Calculated properties

Sr2Cu(OH)6 (space group P21/c) was studied in r2SCAN shifted to the HSE06 gap, where its long-wavelength limit of the optical refractive index n_∞ equals 1.67, its high-frequency dielectric constant equals 2.78, its n at 589 nm equals 1.68, its long-wavelength birefringence equals 0.032, its birefringence Δn at 589 nm equals 0.036 and its Abbe number V_d equals 59.
Within r2SCAN+rVV10 shifted to the HSE06 gap, Sn₃MgCl₈ (space group C222, No. 21) is found to have a long-wavelength limit of the optical refractive index n_∞ of 2.11, a high-frequency dielectric constant of 4.47, a n at 589 nm of 2.31, a long-wavelength birefringence of 0.197, a birefringence Δn at 589 nm of 0.369 and a direct absorption onset at α = 1 μm⁻¹ of 2.45 eV.
Within r2SCAN+rVV10 shifted to the HSE06 gap, antiperovskite AuRb₃O (space group Pm3̄m, No. 221) is found to have a long-wavelength limit of the optical refractive index n_∞ of 2.09, a high-frequency dielectric constant of 4.38, a n at 589 nm of 1.81, a direct absorption onset at α = 1 μm⁻¹ of 1.08 eV, a computed offset of the absorption onset above the band gap of 0.09 eV and a direct absorption onset at α = 10 μm⁻¹ of 3.89 eV.
SnBiCsBr₆ (space group P312, No. 149) was studied in r2SCAN shifted to the HSE06 gap + SOC, where its long-wavelength limit of the optical refractive index n_∞ equals 2.05, its high-frequency dielectric constant equals 4.19, its n at 589 nm equals 2.19, its long-wavelength birefringence equals 0.011, its birefringence Δn at 589 nm equals 0.027 and its direct absorption onset at α = 1 μm⁻¹ equals 2.55 eV.
Within r2SCAN+rVV10 shifted to the HSE06 gap, C₂₄H₂₄O₁₈Yb₂ (space group P1̄, No. 2) is found to have a long-wavelength limit of the optical refractive index n_∞ of 1.64, a high-frequency dielectric constant of 2.68, a n at 589 nm of 1.66, a long-wavelength birefringence of 0.197, a birefringence Δn at 589 nm of 0.212 and an Abbe number V_d of 45.
Within r2SCAN+rVV10 shifted to the HSE06 gap, Cd₃Cs₇Br₁₃ (space group I4/mcm, No. 140) is found to have a long-wavelength limit of the optical refractive index n_∞ of 1.76, a high-frequency dielectric constant of 3.10, a n at 589 nm of 1.80, a long-wavelength birefringence of 0.019, a birefringence Δn at 589 nm of 0.021 and an Abbe number V_d of 29.
Within r2SCAN shifted to the HSE06 gap, EuGeN₂ (space group I4̄2d, No. 122) is found to have a long-wavelength limit of the optical refractive index n_∞ of 2.46, a high-frequency dielectric constant of 6.06, a n at 589 nm of 2.68, a long-wavelength birefringence of 0.157, a birefringence Δn at 589 nm of 0.212 and a direct absorption onset at α = 1 μm⁻¹ of 2.66 eV.
Within r2SCAN+rVV10 shifted to the HSE06 gap, InNaCs₂I₄ (space group P2/m, No. 10) is found to have a long-wavelength limit of the optical refractive index n_∞ of 1.93, a high-frequency dielectric constant of 3.71, a n at 589 nm of 2.01, a long-wavelength birefringence of 0.028, a birefringence Δn at 589 nm of 0.032 and an Abbe number V_d of 15.
Within r2SCAN+rVV10 shifted to the HSE06 gap, C₃H₈BrNPd (space group P2₁/c, No. 14) is found to have a long-wavelength limit of the optical refractive index n_∞ of 1.83, a high-frequency dielectric constant of 3.34, a n at 589 nm of 1.87, a long-wavelength birefringence of 0.233, a birefringence Δn at 589 nm of 0.272 and an Abbe number V_d of 25.
C12H26N2O10 (space group P-1) was studied in r2SCAN+rVV10 shifted to the HSE06 gap, where its long-wavelength limit of the optical refractive index n_∞ equals 1.57, its high-frequency dielectric constant equals 2.46, its n at 589 nm equals 1.58, its long-wavelength birefringence equals 0.154, its birefringence Δn at 589 nm equals 0.162 and its Abbe number V_d equals 70.
VNbBa₂O₆ (space group I4/mmm, No. 139) was studied in r2SCAN+U shifted to the HSE06 gap, where its long-wavelength limit of the optical refractive index n_∞ equals 2.25, its high-frequency dielectric constant equals 5.08, its n at 589 nm equals 2.35, its long-wavelength birefringence equals 0.015, its birefringence Δn at 589 nm equals 0.010 and its direct absorption onset at α = 1 μm⁻¹ equals 3.64 eV.
Within r2SCAN+rVV10 shifted to the HSE06 gap, ZnInAlSe4 (space group I-4) is found to have a long-wavelength limit of the optical refractive index n_∞ of 2.52, a high-frequency dielectric constant of 6.34, a n at 589 nm of 2.71, a long-wavelength birefringence of 0.040, a birefringence Δn at 589 nm of 0.064 and a direct absorption onset at α = 1 μm⁻¹ of 2.59 eV.
Within r2SCAN shifted to the HSE06 gap, PdCdK₂O₄ (space group P2/m, No. 10) is found to have a long-wavelength limit of the optical refractive index n_∞ of 2.24, a high-frequency dielectric constant of 5.02, a n at 589 nm of 2.42, a long-wavelength birefringence of 0.294, a birefringence Δn at 589 nm of 0.422 and a direct absorption onset at α = 1 μm⁻¹ of 2.27 eV.
Cu₃LiK₄F₁₂ (space group Im3̄m, No. 229) was studied in r2SCAN shifted to the HSE06 gap, where its long-wavelength limit of the optical refractive index n_∞ equals 2.58, its high-frequency dielectric constant equals 6.65, its direct absorption onset at α = 1 μm⁻¹ equals 1.14 eV, its computed offset of the absorption onset above the band gap equals 0.00 eV, its direct absorption onset at α = 10 μm⁻¹ equals 1.17 eV and its ideal solar conversion efficiency of a 0.5 micron thick PV cell without phonon-assisted absorption equals 33.3 %.
Within r2SCAN shifted to the HSE06 gap, CaSrS₆ (space group C2, No. 5) is found to have a long-wavelength limit of the optical refractive index n_∞ of 2.27, a high-frequency dielectric constant of 5.15, a n at 589 nm of 2.43, a long-wavelength birefringence of 0.091, a birefringence Δn at 589 nm of 0.087 and a direct absorption onset at α = 1 μm⁻¹ of 2.40 eV.
Within r2SCAN shifted to the HSE06 gap, huntite (CaMg₃C₄O₁₂) is found to have a long-wavelength limit of the optical refractive index n_∞ of 1.63, a high-frequency dielectric constant of 2.64, a n at 589 nm of 1.64, a long-wavelength birefringence of 0.172, a birefringence Δn at 589 nm of 0.180 and an Abbe number V_d of 71. As measured, it has a refractive index of 1.615 (huntite, powder, at 589 nm, approximate, orientation unresolved, grains under 2 um, oil immersion).
Within r2SCAN shifted to the HSE06 gap, BaZrF6 (space group P21/c) is found to have a long-wavelength limit of the optical refractive index n_∞ of 1.57, a high-frequency dielectric constant of 2.46, a n at 589 nm of 1.58, a long-wavelength birefringence of 0.022, a birefringence Δn at 589 nm of 0.023 and an Abbe number V_d of 86.
Li₄K₂SbAs (space group Pmm2, No. 25) was studied in r2SCAN shifted to the HSE06 gap, where its long-wavelength limit of the optical refractive index n_∞ equals 2.45, its high-frequency dielectric constant equals 6.01, its n at 589 nm equals 2.89, its long-wavelength birefringence equals 0.040, its birefringence Δn at 589 nm equals 0.258 and its direct absorption onset at α = 1 μm⁻¹ equals 1.95 eV.
PaSr₂Rb₃Te₆ (space group C2/m, No. 12) was studied in r2SCAN+rVV10 shifted to the HSE06 gap, where its long-wavelength limit of the optical refractive index n_∞ equals 2.30, its high-frequency dielectric constant equals 5.29, its n at 589 nm equals 2.56, its long-wavelength birefringence equals 0.074, its birefringence Δn at 589 nm equals 0.137 and its direct absorption onset at α = 1 μm⁻¹ equals 2.57 eV.
C24H28B2N16O2Sr (space group P-1) was studied in r2SCAN+rVV10 shifted to the HSE06 gap, where its long-wavelength limit of the optical refractive index n_∞ equals 1.66, its high-frequency dielectric constant equals 2.76, its n at 589 nm equals 1.69, its long-wavelength birefringence equals 0.043, its birefringence Δn at 589 nm equals 0.047 and its Abbe number V_d equals 35.
ZnNa₂Ge₂Se₆ (space group I4/mcm, No. 140) was studied in r2SCAN+rVV10 shifted to the HSE06 gap, where its long-wavelength limit of the optical refractive index n_∞ equals 2.44, its high-frequency dielectric constant equals 5.95, its n at 589 nm equals 2.63, its long-wavelength birefringence equals 0.275, its birefringence Δn at 589 nm equals 0.328 and its direct absorption onset at α = 1 μm⁻¹ equals 2.86 eV.
Within r2SCAN shifted to the HSE06 gap + SOC, ThLa₂CaN₄ (space group I4/mmm, No. 139) is found to have a long-wavelength limit of the optical refractive index n_∞ of 2.69, a high-frequency dielectric constant of 7.25, a n at 589 nm of 3.01, a long-wavelength birefringence of 0.030, a birefringence Δn at 589 nm of 0.027 and a direct absorption onset at α = 1 μm⁻¹ of 1.62 eV.
RTP (RbTiO₅P) was studied in r2SCAN shifted to the HSE06 gap, where its long-wavelength limit of the optical refractive index n_∞ equals 1.82, its high-frequency dielectric constant equals 3.30, its n at 589 nm equals 1.86, its long-wavelength birefringence equals 0.073, its birefringence Δn at 589 nm equals 0.084 and its Abbe number V_d equals 27. Experiment gives it a refractive index of 1.8014 (at 632.8 nm, middle principal value) and a size of the birefringence of 0.0884 (at 1064 nm).
Within r2SCAN shifted to the HSE06 gap, SnLiF₃ (space group R3m, No. 160) is found to have a long-wavelength limit of the optical refractive index n_∞ of 1.73, a high-frequency dielectric constant of 2.99, a n at 589 nm of 1.77, a long-wavelength birefringence of 0.038, a birefringence Δn at 589 nm of 0.048 and an Abbe number V_d of 27.